Calculated properties

Formula & Symmetry & Case & Theory & Remark & Result & measured \\
\hline
hafnium manganese antimonide HfMn$_2$Sb$_2$ & I4/mmm & - & WC & - & density of states within about 0.2 eV of the Fermi level 0.670 states/eV per atom; spin polarisation near the Fermi level -8.87 %; largest spin moment on one atom 2.948 μB & - \\
cesium manganese tribromide & Pm-3m & - & GAM & doubtful & hole mass (harmonic mean over directions) 0.835 m_e & - \\
Ag-Ni compound Ag$_5$Ni$_3$ & P2/m & - & r²SCAN & - & formation energy 0.22 eV per atom & - \\
cubic perovskite lead metastannate & Pm-3m & - & evGW0@r²SCAN & - & calculated band gap 3.08 eV & PbSnO3 (Fd-3m): band gap 2.8 eV (powder, UV-vis diffuse reflectance) \\
thallium platinum bismuth oxide TlPtBiO$_6$ & P312 & ε$_{biax}$ = +1.6% in the (10-10) plane & PET-MAD-S 1.6 (machine-learned potential) & - & energy relative to the unstrained cell 3.891 meV/atom; mean in-plane stress, positive in tension 2.869 GPa & - \\
AgBGeS$_4$ & I-4 & - & HSE & - & calculated band gap 3.15 eV & - \\
GeSi5 & C222 & +3% biaxial strain in the (001) plane, other dimensions held & GW (G0W0 from HSE06) & - & calculated smallest direct gap 1.101 eV & - \\
FeB-type MnB & Pnma & -0.75% uniaxial strain along [010] & PBEsol+DMFT & - & largest lasting moment of a d shell in the paramagnet 1.103 μB; largest instantaneous moment of a d shell 2.162 μB; mass enhancement of the quasiparticles 2.708 & - \\
lead hafnium tin oxide Pb$_2$HfSnO$_6$ & Fm-3m & - & HISS & - & electron effective mass 0.30 electron masses & - \\
barium magnesium antimonide Ba$_2$Mg$_2$Sb$_3$ & C2/m & +1% [001] uniaxial strain, lateral dimensions fixed & GGA-PBEsol & doubtful: the gap is so narrow that the bands may be inverted & hole mass (harmonic mean over directions) 0.384 m_e & - \\
K$_4$F$_3$Br & Pmmm & - & vdW-DF-cx & - & formation energy -2.67 eV per atom & - \\
Sr2HfNiO6 & P4/mmm & P4/mmm order with 67% unlike pairs & PBEsol+DMFT & - & largest lasting moment of a d shell in the paramagnet 0.072 μB; largest instantaneous moment of a d shell 1.196 μB & - \\
niobium tin sulfide NbSn$_2$S$_6$ & R-3 & - & rVV10 & - & volume 23.1 Å³ per atom & - \\
cesium rubidium manganese oxide CsRb$_2$MnO$_4$ & I-42m & - & GGA-PBEsol & - & largest spin moment on one atom 1.395 μB & - \\
rhodium cobalt silicide Rh$_2$CoSi & I4/mmm & - & MVS & - & magnetic moment 0.66 μB per atom & - \\
Sr$_4$In$_6$O$_{12}$S & I-43m & - & SCAN+rVV10 & - & formation energy -2.07 eV per atom & - \\